Simulation summary

ordered Sc$_{0.4}$In$_{0.6}$N [R3m, #160], neutral scandium monovacancy ($\mathrm{V_{Sc}}$) (site 2 of 2), 30-atom simulation cell
functional: DD-r2SCANH
remark: doubtful: the k-mesh, or the interpolation on it, may be too coarse
calculated maximum gap around the Fermi energy: 0.557 eV
calculated gap between the highest occupied and lowest unoccupied levels: 0.557 eV

ordered In$_{0.5}$Ga$_{0.5}$N [Cm, #8], substitutional oxygen on the nitrogen site ($\mathrm{O_{N}}$) (site 8 of 8), 1 of 16 replaced
functional: HSE06 hybrid DFT
calculated maximum gap around the Fermi energy: 1.148 eV
calculated gap between the highest occupied and lowest unoccupied levels: 0.000 eV
lab value: In0.5Ga0.5N (alloy, wurtzite, P63mc): band gap 1.75 eV (film, 295 K, optical absorption)

fergusonite YNbO$_{4}$, substitutional antimony on the yttrium site ($\mathrm{Sb_{Y}}$), 1 of 4 replaced
functional: WC
calculated maximum gap around the Fermi energy: 2.467 eV
calculated gap between the highest occupied and lowest unoccupied levels: 2.467 eV
lab value: undoped YNbO4 (C2/c): optical gap 4.4 eV (luminescence excitation spectrum)

CuC$_{4}$NH$_{3}$I [P-1, #2], substitutional silver on the copper site ($\mathrm{Ag_{Cu}}$), 1 of 4 replaced
functional: HSE06+D3(BJ)
calculated maximum gap around the Fermi energy: 2.058 eV
calculated gap between the highest occupied and lowest unoccupied levels: 2.058 eV
lab value: undoped CuC4NH3I (P-1): optical gap 2.28 eV (powder, diffuse reflectance)

Sn3PtS4Se4 [Pm], Al substituting for Sn (next to 3 S and 3 Se), 1 in 6
functional: HSE06+D3(BJ)
calculated maximum gap around the Fermi energy: 0.990 eV
calculated gap between the highest occupied and lowest unoccupied levels: 0.000 eV

scheelite-type CaMoO$_{4}$ [I4$_{1}$/a, #88], substitutional scandium on the calcium site ($\mathrm{Sc_{Ca}}$), 1 of 8 replaced
functional: r2SCAN meta-GGA
calculated maximum gap around the Fermi energy: 3.301 eV
calculated gap between the highest occupied and lowest unoccupied levels: 0.000 eV
lab value: undoped CaMoO4 (I41/a): band gap 4.76 eV (single crystal, optical absorption edge)

MgCdZn$_{4}$S$_{6}$ [R3m, #160]
functional: HSE06 hybrid DFT
calculated maximum gap around the Fermi energy: 2.819 eV
calculated gap between the highest occupied and lowest unoccupied levels: 2.819 eV

Cd8SSeTe6 [Cm], neutral Te vacancy (site 5 of 6), 32-atom cell
functional: HSE06 hybrid DFT
calculated maximum gap around the Fermi energy: 1.367 eV
calculated gap between the highest occupied and lowest unoccupied levels: 1.367 eV

BeCN2 [I-42d], As substituting for N, 1 in 24
functional: DFT-LDA
calculated maximum gap around the Fermi energy: 2.868 eV
calculated gap between the highest occupied and lowest unoccupied levels: 2.868 eV

Na$_{6}$Ca$_{3}$Ge$_{3}$SeBr$_{17}$ [P1, #1]
functional: HSE06 hybrid DFT
calculated maximum gap around the Fermi energy: 2.844 eV
calculated gap between the highest occupied and lowest unoccupied levels: 1.067 eV
largest atomic spin magnetic moment: 0.234 μ_B

Zn$_{6}$S$_{3}$Se$_{2}$Te [Cm, #8]
functional: HSE06 hybrid DFT
calculated maximum gap around the Fermi energy: 1.986 eV
calculated gap between the highest occupied and lowest unoccupied levels: 1.986 eV

HgZn$_{4}$S$_{4}$Se [Cm, #8], neutral sulfur monovacancy ($\mathrm{V_{S}}$) (site 2 of 4), 30-atom simulation cell
functional: HSE03
calculated maximum gap around the Fermi energy: 1.611 eV
calculated gap between the highest occupied and lowest unoccupied levels: 1.611 eV

CaAl$_{4}$O$_{7}$ [C2/c, #15], substitutional hafnium on the calcium site ($\mathrm{Hf_{Ca}}$), 1 of 4 replaced
functional: r2SCAN meta-GGA
remark: doubtful: the moment doesn't fit the electron count, so bands are partly filled on this k-mesh
calculated maximum gap around the Fermi energy: 4.218 eV
calculated gap between the highest occupied and lowest unoccupied levels: 0.000 eV

NiC$_{4}$N$_{6}$ [P4$_{2}$/mnm, #136], substitutional antimony on the nickel site ($\mathrm{Sb_{Ni}}$), 1 of 4 replaced
functional: DD-PBE0
calculated maximum gap around the Fermi energy: 3.621 eV
calculated gap between the highest occupied and lowest unoccupied levels: 0.000 eV
total spin moment m$_{s}$ of the cell: 5 μ_B
largest atomic spin magnetic moment: 1.729 μ_B

K3MoO3F3 [R3], S substituting for O, 1 in 12
functional: DD-RSH-CAM
calculated maximum gap around the Fermi energy: 6.201 eV
calculated gap between the highest occupied and lowest unoccupied levels: 6.201 eV

NaAgMnTe2 [P3m1]
functional: HSE06 hybrid DFT
remark: not the ground state
calculated maximum gap around the Fermi energy: 1.454 eV
calculated gap between the highest occupied and lowest unoccupied levels: 1.454 eV
largest atomic spin magnetic moment: 4.646 μ_B

cuprite Cu$_{2}$O, substitutional germanium on the copper site ($\mathrm{Ge_{Cu}}$), doped with 6.25% germanium
functional: HSE06 hybrid DFT
remark: doubtful
calculated maximum gap around the Fermi energy: 0.803 eV
total spin moment m$_{s}$ of the cell: 0.500 μ_B
largest atomic spin magnetic moment: 0.122 μ_B
lab value: undoped Cu2O (cuprite, Pn-3m): band gap 2.17 eV

MgSc$_{2}$MoO$_{6}$ [R3, #146], neutral oxygen interstitial ($\mathrm{O_{i}}$), 40-atom simulation cell
functional: HISS
remark: doubtful
calculated maximum gap around the Fermi energy: 2.385 eV

InGa$_{3}$Al$_{4}$As$_{8}$ [Cm, #8]
functional: HSE06 hybrid DFT
calculated maximum gap around the Fermi energy: 1.364 eV
calculated gap between the highest occupied and lowest unoccupied levels: 1.364 eV

CdHg$_{3}$STe$_{3}$ [Amm2, #38], substitutional silver on the cadmium site ($\mathrm{Ag_{Cd}}$), 1 of 4 replaced
functional: HSE06 hybrid DFT
calculated maximum gap around the Fermi energy: 0.219 eV
calculated gap between the highest occupied and lowest unoccupied levels: 0.000 eV

ordered Sn$_{0.2}$Si$_{0.8}$C [P3m1, #156]
functional: HSE06 hybrid DFT
calculated maximum gap around the Fermi energy: 1.795 eV
calculated gap between the highest occupied and lowest unoccupied levels: 1.795 eV

Al$_{6}$N$_{2}$P$_{3}$As [Cm, #8], neutral phosphorus monovacancy ($\mathrm{V_{P}}$) (site 2 of 3), 36-atom simulation cell
functional: optPBE-vdW
calculated maximum gap around the Fermi energy: 0.532 eV
calculated gap between the highest occupied and lowest unoccupied levels: 0.000 eV

V$_{4}$HfTiO$_{10}$ [Amm2, #38], neutral oxygen monovacancy ($\mathrm{v_{O}}$) (next to 2 Ti and 2 V), 48-atom simulation cell
functional: B1WC
calculated maximum gap around the Fermi energy: 1.586 eV
calculated gap between the highest occupied and lowest unoccupied levels: 1.586 eV
total spin moment m$_{s}$ of the cell: 24 μ_B
largest atomic spin magnetic moment: 1.848 μ_B

La$_{2}$BiO$_{5}$ [C2, #5]
functional: HSE06 hybrid DFT
calculated maximum gap around the Fermi energy: 2.135 eV
calculated gap between the highest occupied and lowest unoccupied levels: 2.135 eV

AgInHfS$_{4}$ [Imma, #74]
functional: rev-vdW-DF2
calculated maximum gap around the Fermi energy: 0.621 eV
calculated gap between the highest occupied and lowest unoccupied levels: 0.621 eV

CoBiAsO5 [P-1], Sn substituting for Bi, 1 in 4
functional: HISS
remark: doubtful
calculated maximum gap around the Fermi energy: 2.179 eV

W$_{3}$Se$_{2}$Te$_{4}$ [P-6m2, #187]
functional: HSE06 hybrid DFT
calculated maximum gap around the Fermi energy: 0.632 eV
calculated gap between the highest occupied and lowest unoccupied levels: 0.632 eV

MgCdZn8Te10 [P1], neutral Zn-on-Te antisite (site 8 of 10), 40-atom cell
functional: HSE06 hybrid DFT
calculated maximum gap around the Fermi energy: 0.600 eV
calculated gap between the highest occupied and lowest unoccupied levels: 0.000 eV

GeSi$_{11}$ [R3, #146], substitutional nitrogen on the germanium site ($\mathrm{N_{Ge}}$), 1 of 4 replaced
functional: HSE06 hybrid DFT
calculated maximum gap around the Fermi energy: 0.401 eV
calculated gap between the highest occupied and lowest unoccupied levels: 0.000 eV

Li$_{2}$BeSiTe$_{4}$ [I-4, #82], substitutional zinc on the lithium site ($\mathrm{Zn_{Li}}$) (site 1 of 2), 1 of 8 replaced
functional: optB86b-vdW
calculated maximum gap around the Fermi energy: 1.350 eV
calculated gap between the highest occupied and lowest unoccupied levels: 0.000 eV

Ba$_{2}$Ta$_{2}$O$_{7}$ [C2/m, #12]
functional: DD-RSH-CAM
calculated maximum gap around the Fermi energy: 7.733 eV
calculated gap between the highest occupied and lowest unoccupied levels: 7.733 eV

NaCu$_{2}$H$_{2}$Se$_{2}$O$_{10}$ [C2/m, #12], neutral hydrogen monovacancy ($\mathrm{V_{H}}$), 34-atom simulation cell
functional: HSE06 hybrid DFT
calculated maximum gap around the Fermi energy: 1.028 eV
calculated gap between the highest occupied and lowest unoccupied levels: 0.593 eV
total spin moment m$_{s}$ of the cell: 1 μ_B
largest atomic spin magnetic moment: 0.563 μ_B